DFT results

Task: estimate the DFT-HSE06 result for Fᵢ in InGaZnO₄ in P2/m (cation-ordered supercell, global-minimum configuration found per charge state) (remark: not checked against measurements).
Answer: acceptor level (0/1−) above Ev 0.95 eV, pressure coefficient of the energy separation from the VBM up to the (0/-1) level -26 meV/GPa and shift per unit pressure of the (0/-1) trap depth measured from the conduction band edge, EC − ET 49 meV/GPa

Q: What does optB88-vdW//r2SCAN+rVV10 give for the reaction OH* + BuNH2 → C4H10N* + H2O (BuNH2 = butylamine) on SiOCH, modeled as methylated amorphous SiO₂ with 2.8 Si-CH₃ and 1.4 OH per nm² (lateral cell area: 1.45 nm²) (remark: r2SCAN+rVV10 missed its lab check on barriers; one patch of a glass that a learned potential made; the slab may have a lower form)?
A: The activation barrier relative to the adsorbed state is 1.56 eV and the transition-state energy relative to the separated reactants is 0.32 eV.

Q: What does rev-vdW-DF2 give for the bond-breaking step that turns adsorbed CH₃C(CH₂)CH₃ into adsorbed CH₃C(CH₂)CH₂ plus hydrogen adatom on N/Ti-terminated TiN(100) (remark: this method missed its lab check)?
A: The barrier height from the adsorbed reactant to the transition state is 1.15 eV and the TS energy vs. gas-phase reactant is 0.51 eV.

Task: estimate the ωB97M-V/C-PCM//B3LYP-D4 result for the aqueous reaction CH3C(O)OOH + Ge(SiH3)(OSiH3)3 → CH3COOH + Ge(OSiH3)4 (undissociated molecules at 1 mol/L in pure water, no explicit solvent) (remark: checked against only a few measurements).
Answer: ΔG of reaction (25 °C) -436.6 kJ/mol

Task: estimate the PBE0-D3(BJ) result for the gas-phase reaction Mo(CO)5(PH3) → Mo(CO)4(PH3) + CO (remark: this method missed its lab check).
Answer: bond dissociation enthalpy at 298 K 173.0 kJ/mol and reaction entropy at 298 K and 1 bar 137 J/(mol K)

Q: What does DFT-PBEsol give for the band of the rock of CH3 bonded to N (mixed with the antisymmetric deformation of CH3 bonded to N; the highest in wavenumber of 4 such; one mode per cell) at the reacting site after the step N-H* + SiMe2(NMe2)2 → N-SiMe2(NMe2)* + HNMe2 on (0001) face of beta-Si₃N₄ carrying 6.0 NH₂ sites and 6.0 NH sites per nm² (lateral cell size 1.5 nm²) (remark: not checked against measurements; the product may have lower forms)?
A: The integrated IR absorption intensity per cell, polarised along the surface normal is 12 km/mol.

Task: estimate the B3LYP-D4/C-PCM result for the first intermediate in the aqueous cleavage of the Si-O bond of SiF3-OSi(CH3)3 (a cluster model of a silylated oxide or low-k film) by water (3 further explicit waters, in pure water, associative path; at this point: adduct).
Answer: Si–O distance to the leaving group 1.671 angstrom

Task: estimate the RPBE//r2SCAN+rVV10 result for initially bare rutile TiO2(110), after replacing 0.9 O per nm² by 2 Cl each (1.15 nm² cell) (remark: a rebuilt layer, which a real surface needn't reach; sensitive to the slab's thickness).
Answer: ΔE_vac vs. the unmodified surface (referenced to the potential deep in the slab) 0.43 eV

Task: estimate the PBEsol at r2SCAN's lattice result for the C_{O}-C_{O} complex in monoclinic ZrO₂ (charge +4, at a 3-fold site of O, C1 symmetry, local vibrational mode: the highest of 3, shared by the defect's C and C) (remark: its lab check passed, but had no case like this).
Answer: harmonic wavenumber ν̃ 1520 1/cm

Q: What does transition-state theory on rev-vdW-DF2//r2SCAN+rVV10 give for the reaction [C4H11O3Si]* + Mo(CO)6 → [C4H11O3Si]Mo(CO)5* + CO at a full inhibitor layer of butyltrihydroxysilane (bound by Si(nBu)(OH)3 → SiC4H11O3* + ½ H2; 5.4 per nm²) on clean (110) facet of W (1.48 nm² supercell, gas pressure 10 Pa) (remark: not checked against measurements; from a constrained structure, not a true saddle; the final products' energy is unknown; with estimated vibrations)?
A: The log10(r_net / s⁻¹) per site at 150 °C, competing reactions neglected is -53.1, the log10(r_net / s⁻¹) per site at 250 °C, competing reactions neglected is -43.5 and the log10(r_net / s⁻¹) per site at 350 °C, competing reactions neglected is -36.9.

Q: What does HSE06 ΔSCF on r2SCAN+rVV10 geometries give for a Cl atom (bonded to Si, and to Hf of the surface) of intact adsorbed SiMe3Cl on bare monoclinic-phase HfO₂ (-111) substrate (θ = 0.76 nm⁻²) (remark: not checked against measurements; at best metastable, as a reacted form is lower)?
A: The Cl 2p3/2 core-electron binding energy (CEBE) shift referenced to Cl attached to Si in an isolated Si(CH3)3Cl molecule is 0.12 eV.

Q: What does optB88-vdW//r2SCAN+rVV10 give for the reaction EtSH → SEt* + H* (by S-H scission; EtSH = ethanethiol) on clean (111) facet of Cu (lateral cell area: 0.88 nm²) (remark: r2SCAN+rVV10 missed its lab check on barriers)?
A: The activation barrier relative to the adsorbed state is 0.53 eV and the transition-state energy relative to the separated reactants is -0.25 eV.

Task: estimate the DD-r2SCAN result for C on Si's site next to a vacancy of Si in diamond cubic Si in Fd-3m (net spin 0 μB at charge 0 and 1 μB at charge -1) (remark: the spin is unsure; may be a broken-symmetry spin state).
Answer: configuration-coordinate difference ΔQ between the q = 0 and q = -1 equilibrium geometries 0.90 amu^½ Å and largest atom displacement on changing charge state, 0/-1 0.08 angstrom

Q: What does CCSD(T)//ωB97X-D3(BJ) give for the dissociative attachment process e + CFBr₂I → Br + CFBrI⁻ in the gas phase (remark: not checked against measurements)?
A: The 0 K thermochemical limit for the reaction is 0.01 eV.

Task: estimate the CCSD(T)//PBE0-D3(BJ) result for the gas-phase reaction SeH(OSiMe3) → Se + SiMe3(OH) (remark: not checked against measurements).
Answer: enthalpy change of the reaction at 298 K 79.9 kJ/mol

Task: estimate the DFT-r2SCAN result for YCoIn₅ in P4/mmm.
Answer: a 4.546 angstrom and c 7.459 angstrom
Measurements on it find a = 4.551, c = 7.433 Å.

Task: estimate the LC-ωPBE-D3(BJ)/SMD//B3LYP-D4 result for the aqueous cleavage of the Si-Si bond of SiH(OSiH3)2-SiH3 (a cluster model of silicon's native oxide) by F⁻ (3 further explicit waters, etchant at 1 mol/L, associative path) (remark: this method missed its lab check).
Answer: relative Gibbs energy of TS4 (hydrogen transfer, 25 °C, separated reactants taken as zero) 70.2 kJ/mol and relative Gibbs energy of the post-reaction complex (25 °C, separated reactants as zero) -71.9 kJ/mol

Q: What does optB88-vdW//rev-vdW-DF2 give for the reaction SiH2Cl2* → SiH2Cl* + Cl* on Co/Si-terminated CoSi(100) precovered with 8.5 Cl per nm² (simulation cell of 1.17 nm² in the surface plane) (remark: not checked against measurements; the surface itself rearranges; it may split as it lands; the layer rearranges into a higher form than its reference, and a lower one may exist)?
A: The surface reaction energy ΔE, each adsorbate in its own cell is 1.85 eV.

Q: What does CCSD(T)//ωB97X-D3(BJ) give for the gas-phase dissociation MgEt2 → MgEt + C2H5 (remark: not checked against measurements)?
A: The BDE(0 K) is 2.40 eV.

Task: estimate the PBEsol on HSE06 geometries result for Li_{Ga} in wurtzite GaN (charge 0, spin 1, about Cs symmetry, nucleus: Ga with 4 N at 1.91 to 1.96 Å, 3.84 Å from the atom with the most spin, mean of 2 alike).
Answer: CQ(⁶⁹Ga) -11.9 MHz and atomic spin population (Voronoi partitioning) 0.002 electrons

Task: estimate the DFT-r2SCAN result for a Zn atom (bonded to 4 O; 3.49 Å from the defect) at an O vacancy holding one H (charge +1; as H on metal; the missing O was bonded to 1 Ga and 3 Zn; nearest metals Zn at 1.5 Å, Zn at 2.1 Å, Zn at 2.1 Å, Ga at 2.4 Å and Zn at 3.4 Å) in amorphous ternary oxide containing gallium and zinc in a mole ratio of 1 to 5 (remark: not checked against measurements; a learned potential made the glass; without the cell's charged background, about 0.2 eV higher per unit of positive charge; with the core hole its sign may differ).
Answer: initial-state ΔBE(Zn 1s) vs. the Zn mean in the defect-free film 0.89 eV and initial-state zinc 1s core-electron binding energy minus that of the same atom without the defect 0.09 eV

Q: What does DFT-r2SCAN give for oxygen interstitial (O_i) in a-In-Ga-Zn-O with In:Ga:Zn = 10:1:1 (EF at the CBM, referenced to ½O₂) (remark: a learned potential made the glass; not checked against measurements, and a related check on crystals missed)?
A: The σ(E_f) over sites, q = 0 is 0.16 eV and the σ(E_f) over sites, q = -2 is 0.33 eV.

Q: What does DFT-r2SCAN give for Zn migration by the interstitial mechanism in BN in F-43m (path: the lowest for long-range travel, charge +2) (remark: a rival form or path lies close; not checked against measurements)?
A: The lowest eigenvalue of the saddle-point elastic dipole tensor relative to the orientation-averaged ground state (positive for lattice expansion) is -8.1 eV, the intermediate principal value of the saddle-point elastic dipole tensor relative to the orientation-averaged ground state (positive = expansive) is -0.3 eV and the max. principal value of the migration dipole tensor, transition state minus orientational average of the ground state (> 0 for expansion) is 19.8 eV.

Q: What does DFT-r2SCAN give for O-vacancy defect near the interface of an amorphous HfO₂ film on amorphous InGa₃Zn₂O₈ (2.5 Å into the amorphous InGa3Zn2O8 from interface 1, total charge +1, reaction: H in the O vacancy → the vacancy + H on a nearby anion) (remark: one path at one site in one model; not checked against measurements)?
A: The forward energy barrier is 0.75 eV, the reverse activation energy is 0.72 eV and the reaction energy is 0.03 eV.

Task: estimate the PBE0-D3(BJ)//ωB97X-D3(BJ) result for the gas-phase electron-impact dissociative ionization HfF + e⁻ → Hf⁺ + F + 2e⁻ (remark: not checked against measurements; includes a large, rough spin-orbit shift; an atom's spin-orbit lowering may be too small).
Answer: 0 K thermochemical limit for the reaction 13.32 eV

Task: estimate the rev-vdW-DF2 result for the TaSi₂(10-12) slab with one Zn atom substituted at the Ta site 3.3 Å below its Si-terminated surface (remark: this method missed its lab check on pure metals).
Answer: Zn-for-Ta substitution energy vs. solid zinc and tantalum 3.12 eV and solute segregation energy (zero at the corresponding site 4.2 Å deep, negative where this site is more stable) -0.52 eV

Task: estimate the DFT-PBEsol result for a 2-atom W cluster on bare α-Al2O3(0001) (unreacted with the surface) (remark: the same calculation in r2SCAN+rVV10 missed its lab check; the heaped form may be barely stable, or a saddle).
Answer: energy of the heaped or upright form less the flat-lying form 1.47 eV

Task: estimate the r2SCAN + dilute-defect thermodynamics with r2SCAN vibrations result for W_{Al} in Al₅W in P6₃22 (site symmetry .2., mult. 6) (remark: not checked against measurements).
Answer: base-10 logarithm of the equilibrium number of defects per lattice site at 400 °C in the stoichiometric compound -14.6, log10 of the equilibrium defect concentration per lattice site at 400 °C with 0.2 at.% excess Al -22.7 and log10 of the equilibrium defect concentration per lattice site at 400 °C with 0.2 at.% excess W -5.0

Task: estimate the DFT-r2SCAN result for a peroxide defect formed by hole self-trapping (charge state +2) in a-Ga₂O₃ (remark: a learned potential made the glass; not checked against measurements, and a related check on crystals missed).
Answer: s.d. of the (+2/0) transition energy level across sites at the valence band maximum (VBM) 0.21 eV and site-to-site spread (1σ) in the +2/0 transition level above Ev for sites at the top of the valence band 0.13 eV

Task: estimate the rev-vdW-DF2 result for atomic H adsorbed on Mo(110) precovered with 7.1 CO per nm² (1.12 nm² cell).
Answer: q_ads (Bader) -0.41 e, ΔΦ_ads -0.06 eV and highest adsorbate normal-mode frequency (harmonic approximation) 1244 1/cm

Task: estimate the DFT-HSE06 result for an O vacancy with 2 Al in place of Hf and Zr beside it near the interface of orthorhombic Hf0.5Zr0.5O2(100) on amorphous SiO2 (0.3 Å into the orthorhombic Hf0.5Zr0.5O2 from interface 1) (remark: one site in one model).
Answer: total spin magnetisation in charge state +2 0.00 μ_B

Q: What does RPBE give for δ-Pd2Al3 in P-3m1 (remark: not checked against measurements)?
A: The ballistic conductance per unit area across the (0001) plane is 0.450 ×10¹⁵ S/m², the ballistic conductance per unit area across the (10-10) plane is 0.559 ×10¹⁵ S/m², the ballistic conductance per unit area across the (11-20) plane is 0.547 ×10¹⁵ S/m², the ballistic conductance per unit area across the (10-11) plane is 0.534 ×10¹⁵ S/m² and the ballistic conductance per area, mean over all planes is 0.524 ×10¹⁵ S/m².